{"formula": "AlB2-type YB2", "sg": "P6/mmm", "case": "-3% uniaxial strain along [11-20]", "xc": "PET-MAD-S 1.6 (machine-learned potential)", "V/N [Å³/atom]": 12, "observed": "unstrained YB2 (P6/mmm): volume 12.12 Å³/atom (diffraction)"}
{"formula": "CeCu2SiGe", "sg": "I4mm", "case": "+1.6% biaxial strain in the (100) plane", "xc": "PET-OMat-S (machine-learned potential)", "V/N [Å³/atom]": 17}
{"formula": "zincblende aluminum antimonide", "xc": "DFT-PBEsol", "V/N [Å³/atom]": 30, "observed": "volume 28.86 Å³/atom (diffraction)"}
{"formula": "InGa2Al3N6", "sg": "Pm, no. 6", "xc": "DFT (LDA)", "V/N [Å³/atom]": 11}
{"formula": "VMo3Ge4Si4", "sg": "Imm2, no. 44", "xc": "DFT-PBEsol", "V/N [Å³/atom]": 14}
{"formula": "TiMoAl6", "sg": "P4/mmm", "case": "+1% uniaxial strain along [001]", "xc": "DFT-PBE", "V/N [Å³/atom]": 16}
{"formula": "NiCu2", "sg": "Fm-3m, no. 225", "xc": "vdW-DF-C09", "V/N [Å³/atom]": 13}
{"formula": "Ag2ClF", "sg": "P4/mmm, no. 123", "xc": "DFT-r2SCAN", "V/N [Å³/atom]": 18}
{"formula": "Bi2SeTe2", "sg": "C2/m", "xc": "DFT (LDA)", "V/N [Å³/atom]": 30}
{"formula": "δ-AuSn", "case": "+1% biaxial strain in the (10-10) plane", "xc": "PET-OMat-S (machine-learned potential)", "V/N [Å³/atom]": 24, "observed": "unstrained AuSn (P63/mmc): volume 22.35 Å³/atom (diffraction)"}
{"formula": "Sb2Te", "sg": "P4/nmm, no. 129", "xc": "PBE+D3(BJ)", "V/N [Å³/atom]": 28}
{"formula": "cadmium germanium arsenide (CdGeAs2)", "sg": "Fdd2, no. 43", "xc": "DFT-PBE", "V/N [Å³/atom]": 26}
{"formula": "In3Al3P2Sb4", "sg": "P3m1", "case": "at 2 GPa", "xc": "DFT-r2SCAN", "V/N [Å³/atom]": 28}
{"formula": "Sn2ZrGeS4Se4", "sg": "C2, no. 5", "xc": "SCAN", "V/N [Å³/atom]": 30}
{"formula": "In4Se3S", "sg": "P3m1, no. 156", "xc": "r2SCAN+D3(BJ)", "V/N [Å³/atom]": 29}
{"formula": "C3Si5", "sg": "R3m, no. 160", "xc": "PET-MAD-S 1.6 (machine-learned potential)", "V/N [Å³/atom]": 12}